Computed values

HSE06 predicts that Fr₂CuAgSO₃ (Cm) has a crystallographic density Dx of 5.083 g/cm^3, an average nearest-neighbour interatomic distance of 2.184 Å, a length of lattice vector a of 12.54 Å, a lattice constant b of 6.115 Å, a unit-cell edge length c of 5.953 Å and a β (conventional cell) of 93.78 deg.
r²SCAN gives Mg₂ZrPt₄Ge (P4/mmm) a crystallographic density Dx of 12.67 g/cm^3, an average nearest-neighbour interatomic distance of 2.758 Å, a length of lattice vector a of 4.279 Å, a unit-cell edge length c of 7.105 Å and an average distance from the Pt site to its 14 nearest neighbors of 2.961 Å.
r²SCAN predicts that NaHgSbO₄ (I-4) has a crystallographic density Dx of 5.292 g/cm^3, an average nearest-neighbour interatomic distance of 1.999 Å, a length of lattice vector a of 5.788 Å, a unit-cell edge length c of 7.669 Å and an average distance from the O site to its 3 nearest neighbors of 2.150 Å.
r²SCAN gives Ca₂Au (Cmce) a crystallographic density Dx of 4.507 g/cm^3, an average nearest-neighbour interatomic distance of 2.924 Å, a length of lattice vector a of 4.436 Å, a lattice constant b of 7.049 Å, a unit-cell edge length c of 13.06 Å and an average distance from the Ca site to its 3 nearest neighbors of 2.946 Å.
r²SCAN gives α-Sn (Fd-3m) (-2.4% biaxial strain in the (001) plane) a crystallographic density Dx of 5.716 g/cm^3, an average nearest-neighbour interatomic distance of 2.820 Å, a distance from tin to the closest atom in its first coordination shell of 2.820 Å, a distance from Sn to its farthest first-shell neighbor of 2.820 Å and a relative change in the (001) interplanar spacing of 2.214 %. As measured, unstrained Sn (grey tin, Fd-3m) has a density of 5.75 g/cm³ (293 K).
r²SCAN gives WNi₃Zn₂ (P4/mmm) a crystallographic density Dx of 11.25 g/cm^3, an average nearest-neighbour interatomic distance of 2.516 Å, a length of lattice vector a of 2.664 Å, a unit-cell edge length c of 10.20 Å and an average distance from the W site to its 12 nearest neighbors of 2.633 Å.
r²SCAN gives Ta₂Co (I4/mcm) a crystallographic density Dx of 15.23 g/cm^3, an average nearest-neighbour interatomic distance of 2.559 Å, a length of lattice vector a of 6.080 Å, a unit-cell edge length c of 4.965 Å and an average distance from the Ta site to its 15 nearest neighbors of 2.970 Å. When it is measured, a = 6.116, c = 4.969 Å (diffraction).
r²SCAN predicts that Cd₃AlB₈ (P6/mmm) has a crystallographic density Dx of 5.901 g/cm^3, an average nearest-neighbour interatomic distance of 2.057 Å, a length of lattice vector a of 3.082 Å, a unit-cell edge length c of 15.42 Å and an average distance from the Cd site to its 12 nearest neighbors of 2.722 Å.
r²SCAN gives MgCd₃Zr₄Zn₄ (I4mm) a crystallographic density Dx of 7.060 g/cm^3, an average nearest-neighbour interatomic distance of 2.871 Å, a length of lattice vector a of 4.394 Å, a unit-cell edge length c of 24.07 Å, a mean Mg–neighbor distance (12 nearest neighbors) of 3.012 Å and a mean Cd–neighbor distance (12 nearest neighbors) of 3.013 Å.
r²SCAN predicts that Hf₂V₂CN₃ (Pmm2) has a crystallographic density Dx of 10.00 g/cm^3, an average nearest-neighbour interatomic distance of 2.150 Å, a length of lattice vector a of 3.088 Å, a lattice constant b of 4.468 Å, a unit-cell edge length c of 6.173 Å and an average distance from the V site to its 6 nearest neighbors of 2.174 Å.
r²SCAN gives TaVW₂ (P2/m) a crystallographic density Dx of 15.83 g/cm^3, an average nearest-neighbour interatomic distance of 2.703 Å, a length of lattice vector a of 2.770 Å, a lattice constant b of 4.419 Å, a unit-cell edge length c of 5.211 Å and a β (conventional cell) of 99.67 deg.
r²SCAN gives Lu₂AgSn (Fm-3m) a crystallographic density Dx of 10.25 g/cm^3, an average nearest-neighbour interatomic distance of 3.119 Å, a length of lattice vector a of 7.203 Å and an average distance from the Lu site to its 8 nearest neighbors of 3.119 Å.
r²SCAN+rVV10 predicts that VPb2Br6 (C2/m) has a crystallographic density Dx of 5.944 g/cm^3, an average nearest-neighbour interatomic distance of 2.763 Å, a length of lattice vector a of 15.29 Å, a lattice constant b of 4.037 Å, a unit-cell edge length c of 8.552 Å and a β (conventional cell) of 90.99 deg.
r²SCAN predicts that W₄CuGa (I422) has a crystallographic density Dx of 16.23 g/cm^3, a length of lattice vector a of 6.001 Å, a unit-cell edge length c of 4.936 Å and an average distance from the W site to its 15 nearest neighbors of 2.938 Å.
r²SCAN predicts that V₂Al₃ (P4/m) has a crystallographic density Dx of 4.261 g/cm^3, an average nearest-neighbour interatomic distance of 2.606 Å, a length of lattice vector a of 6.037 Å, a unit-cell edge length c of 3.910 Å and an average distance from the V site to its 12 nearest neighbors of 2.724 Å.
r²SCAN gives ZrTiSn₂C₄ (P3m1) a crystallographic density Dx of 5.689 g/cm^3, an average nearest-neighbour interatomic distance of 2.130 Å, a length of lattice vector a of 3.531 Å, a unit-cell edge length c of 11.48 Å and an average distance from the Zr site to its 4 nearest neighbors of 2.181 Å.
r²SCAN gives CsAuAlF₆ (C2) a crystallographic density Dx of 4.588 g/cm^3, an average nearest-neighbour interatomic distance of 1.975 Å, a length of lattice vector a of 5.767 Å, a unit-cell edge length c of 6.252 Å and a β (conventional cell) of 91.50 deg.
r²SCAN predicts that SiO₂ (I4/m) has a crystallographic density Dx of 3.539 g/cm^3, an average nearest-neighbour interatomic distance of 1.762 Å, a length of lattice vector a of 9.194 Å, a unit-cell edge length c of 2.668 Å and an average distance from the Si site to its 6 nearest neighbors of 1.781 Å. When SiO2 (hexagonal quartz-like) is measured, the density is 2.65 g/cm³.
r²SCAN gives YRhPtPd (Pmmm) a crystallographic density Dx of 12.15 g/cm^3, an average nearest-neighbour interatomic distance of 2.869 Å, a length of lattice vector a of 4.038 Å, a lattice constant b of 4.077 Å, a unit-cell edge length c of 4.094 Å and an average distance from the Y site to its 12 nearest neighbors of 2.878 Å.
r²SCAN gives CdZnSSe (P-4m2) a crystallographic density Dx of 5.010 g/cm^3, an average nearest-neighbour interatomic distance of 2.448 Å, a length of lattice vector a of 4.053 Å, a unit-cell edge length c of 11.65 Å and an average distance from the Cd site to its 4 nearest neighbors of 2.583 Å.
r²SCAN gives TaPd4 (I4/m) a crystallographic density Dx of 13.26 g/cm^3, an average nearest-neighbour interatomic distance of 2.748 Å, a length of lattice vector a of 6.289 Å, a unit-cell edge length c of 3.842 Å and an average distance from the Ta site to its 12 nearest neighbors of 2.773 Å.
r²SCAN predicts that InNi₂Sn (P4/mmm) has a crystallographic density Dx of 9.528 g/cm^3, an average nearest-neighbour interatomic distance of 2.708 Å, a length of lattice vector a of 4.404 Å, a unit-cell edge length c of 3.154 Å and an average distance from the In site to its 12 nearest neighbors of 2.843 Å.
r²SCAN predicts that Pd₃In₂Ge (P6/mmm) has a crystallographic density Dx of 8.777 g/cm^3, an average nearest-neighbour interatomic distance of 2.739 Å, a length of lattice vector a of 5.436 Å, a unit-cell edge length c of 4.595 Å and an average distance from the Pd site to its 10 nearest neighbors of 2.744 Å.
r²SCAN gives AgCuTlInS4 (I-4) a crystallographic density Dx of 5.498 g/cm^3, an average nearest-neighbour interatomic distance of 2.386 Å, a length of lattice vector a of 5.758 Å, a unit-cell edge length c of 11.27 Å and an average distance from the S site to its 4 nearest neighbors of 2.481 Å.
r²SCAN predicts that Au4In7Sn (P-43m) has a crystallographic density Dx of 9.959 g/cm^3, an average nearest-neighbour interatomic distance of 2.846 Å, a length of lattice vector a of 6.582 Å and an average distance from the Sn site to its 4 nearest neighbors of 2.864 Å.
r²SCAN predicts that Cd6S5Se (P-3m1) has a crystallographic density Dx of 6.105 g/cm^3, an average nearest-neighbour interatomic distance of 2.740 Å, a length of lattice vector a of 3.884 Å, a unit-cell edge length c of 19.03 Å and an average distance from the Cd site to its 6 nearest neighbors of 2.746 Å.
PBEsol gives NaAuP₂ (Cm) a crystallographic density Dx of 5.173 g/cm^3, an average nearest-neighbour interatomic distance of 2.412 Å, a length of lattice vector a of 10.79 Å, a lattice constant b of 3.294 Å, a unit-cell edge length c of 5.669 Å and a β (conventional cell) of 116.0 deg.
r²SCAN gives Sr₂Ga₂Al₂Te₅S₃ (P1) a crystallographic density Dx of 4.316 g/cm^3, an average nearest-neighbour interatomic distance of 2.523 Å, a length of lattice vector a of 6.401 Å, a lattice constant b of 7.940 Å, a unit-cell edge length c of 8.350 Å and a mean Te–neighbor distance (2 nearest neighbors) of 2.623 Å.
r²SCAN+rVV10 gives HfWSe₄ (C2/m) a crystallographic density Dx of 8.304 g/cm^3, an average nearest-neighbour interatomic distance of 2.581 Å, a length of lattice vector a of 13.89 Å, a lattice constant b of 3.532 Å, a unit-cell edge length c of 6.131 Å and a β (conventional cell) of 115.6 deg.
r²SCAN predicts that GaHCl (I4/mmm) has a crystallographic density Dx of 2.272 g/cm^3, a length of lattice vector a of 4.209 Å and an average distance from the Ga site to its 5 nearest neighbors of 2.933 Å.
r²SCAN gives Ca2Sb2O7 (C2/m) a crystallographic density Dx of 4.077 g/cm^3, an average nearest-neighbour interatomic distance of 1.952 Å, a length of lattice vector a of 6.711 Å, a lattice constant b of 9.929 Å, a unit-cell edge length c of 5.424 Å and a β (conventional cell) of 100.9 deg.
r²SCAN gives WNbRuNi (Pmmm) a crystallographic density Dx of 12.63 g/cm^3, an average nearest-neighbour interatomic distance of 2.706 Å, a length of lattice vector a of 3.795 Å, a lattice constant b of 3.857 Å, a unit-cell edge length c of 3.920 Å and an average distance from the Nb site to its 12 nearest neighbors of 2.728 Å.